CdCo$_2$As$_2$O$_8$ [Fddd, no. 70]
functional: DFT-r2SCAN
largest spin moment on one atom: 2.670 μB

TiCo$_2$Hg [Fm-3m, no. 225], cell parameters taken from TiCo$_2$Sn
functional: DFT-PBE
lowest optical phonon at the zone centre (negative if imaginary): 179.5 cm⁻¹

SnSi$_2$Ge$_3$ [Imm2, no. 44], ε_[010] = -1%, uniaxial
functional: DFT (LDA)
remark: without LO-TO splitting
highest zone-center phonon: 407 cm⁻¹

Ba$_2$Hf$_2$O$_5$S [I4/mmm, no. 139]
functional: SevenNet-0 (machine-learned potential)
volume: 16.4 Å³ per atom

Hf$_3$Si$_3$N$_8$ [C2, no. 5]
functional: MACE-MPA-0 (machine-learned potential)
bulk modulus: 167 GPa

NbAsI [Cm], -4.5% uniaxial strain along [100]
functional: DFT-PBE
longest distance from Nb to its first shell of neighbours: 3.156 Å
mean transverse strain: 3.215 %

CaIn$_2$Sn [P4/mmm, no. 123]
functional: PET-OMAD-S (machine-learned potential)
shear modulus (Hill average): 22.07 GPa
Young's modulus (Hill average): 56.88 GPa
elastic constant C11: 73.31 GPa
elastic constant C12: 31.45 GPa
elastic constant C13: 31.55 GPa
elastic constant C33: 67.69 GPa

BaSrRuTiO$_6$ [I-4m2, no. 119]
functional: DFT-HSE06
largest spin moment on one atom: 1.177 μB

Rb$_3$CrF$_6$ [I4/mmm, no. 139]
functional: MACE-MPA-0 (machine-learned potential)
remark: without LO-TO splitting
highest zone-center phonon: 489 cm⁻¹

PtPdNi$_2$Ge$_4$ [Pm, no. 6], biaxially strained by +2.25% in the (001) plane
functional: DFT-PBEsol
density of states within about 0.2 eV of the Fermi level: 0.284 states/eV per atom
energy relative to the unstrained cell: 8.741 meV/atom
mean in-plane stress, positive in tension: 4.231 GPa

GaAl$_5$P$_5$N [Cm, no. 8]
functional: PET-OMat-S (machine-learned potential)
lowest optical phonon at the zone centre (negative if imaginary): 101.5 cm⁻¹

WMo3S4Se4 [Pm], -1% biaxial strain in the (001) plane
functional: GFN1-xTB (tight binding)
remark: doubtful: it relaxed to a cell whose proportions differ from the given one's by over 8%
hole mass (harmonic mean over directions): 0.984 m_e
energy relative to the unstrained cell: 2.129 meV/atom
mean in-plane stress, positive in tension: -1.850 GPa

Ba$_2$ZrSnO$_6$ [P4/mmm, no. 123], biaxially strained by +3% in the (100) plane
functional: DFT-PBEsol
mean electronic relative permittivity: 4.888

Cd4HgTe5 [P3m1]
functional: DFT-PBE
computed smallest direct gap: 0.436 eV
experiment: Cd4HgTe5 (alloy, F-43m): band gap 1.05 eV (300 K, optical transmission)

Sn3SeTe2 [P-3m1], -2.25% biaxial strain in the (0001) plane, other dimensions held
functional: WC
computed band gap: 0.00 eV

disilver carbonate (Ag$_2$CO$_3$) [C2/m, no. 12]
functional: PBE+D3
remark: doubtful: it relaxed to a cell whose proportions differ from the given one's by over 8%
formation energy: -0.70 eV per atom
experiment: Ag2CO3 (P21/m): formation enthalpy -505.8 kJ/mol, or -0.8737 eV/atom (powder, 298 K, standard thermochemical value)

TaNbW$_2$O$_8$ [Pm, no. 6], ε_[001] = +2%, uniaxial
functional: revPBE
density of states within about 0.4 eV of the Fermi level: 0.387 states/eV per atom

CaCdPb [P-62m, no. 189]
functional: PBE+D3
volume: 27.8 Å³ per atom

IrCu3Al8 [C222], +1.5% biaxial strain in the (010) plane
functional: DFT-r2SCAN
density of states within about 0.4 eV of the Fermi level: 0.357 states/eV per atom
mean in-plane stress, positive in tension: 3.206 GPa

In4Sb3Bi [Pmm2], +4.5% shear strain between [010] and [001]
functional: DFT-PBEsol
energy relative to the unstrained cell: 5.259 meV/atom
shear stress: 1.041 GPa

Ba$_2$NiB$_2$O$_6$ [C2/m, no. 12]
functional: DFT-r2SCAN
magnetic moment: 0.00 μB per atom

ZrPt$_2$Se$_6$ [P-3m1, no. 164], cell parameters taken from TiPt$_2$Se$_6$
functional: PBE+D3(BJ)
density of states within about 0.2 eV of the Fermi level: 0.167 states/eV per atom

Mn$_2$FePt [P4/mmm, no. 123], cell parameters taken from Mn$_2$FeNi
functional: DFT-PBE
remark: doubtful
magnetic moment: 1.78 μB per atom

tetragonal silicon(IV) sulfide
functional: optB88-vdW
remark: without LO-TO splitting
highest zone-center phonon: 527 cm⁻¹
experiment: SiS2 (bulk chain structure of edge-sharing tetrahedra, Ibam): highest zone-centre phonon 630 cm⁻¹ (Raman)

Ta$_3$Ru$_8$Al [R3m, no. 160]
functional: SevenNet-0 (machine-learned potential)
formation energy: -0.10 eV per atom

In$_4$AsN$_3$ [P-43m, no. 215], ε_[111] = +2.25%, uniaxial
functional: PET-MAD-S 1.6 (machine-learned potential)
remark: without LO-TO splitting
highest zone-center phonon: 476 cm⁻¹

NbZr$_4$N$_5$ [Immm, no. 71]
functional: SCAN
remark: doubtful: it includes the strain energy of another functional's geometry
formation energy: -1.83 eV per atom

Co$_3$Pt$_2$Cu$_3$ [P-4m2, no. 115], ε_[001] = +2.25%, uniaxial
functional: MACE-MPA-0 (machine-learned potential)
energy relative to the unstrained cell: 2.420 meV/atom
uniaxial stress, positive in tension: 2.799 GPa

Sb2Te3, sheet, +1% uniaxial strain in its plane, at right angles to a shortest lattice vector
functional: DFT (LDA)
remark: doubtful
hole mass (harmonic mean over directions): 1.313 m_e

R-phase bismuth iron oxide, under an applied pressure of 3 GPa
functional: PET-OMat-S (machine-learned potential)
volume: 12.6 Å³ per atom
experiment: BiFeO3 (R3c) at ambient pressure: volume 12.46 Å³/atom (298 K, diffraction)

O6 Ru1 Sn1 Sr2 [P4/mmm]
functional: DFT-r2SCAN
density of states within about 0.2 eV of the Fermi level: 0.169 states/eV per atom
spin polarisation near the Fermi level: -91.36 %

zinc silicon nitride (ZnSiN$_2$) [R3m, no. 160]
functional: PET-OMat-S (machine-learned potential)
volume: 10.8 Å³ per atom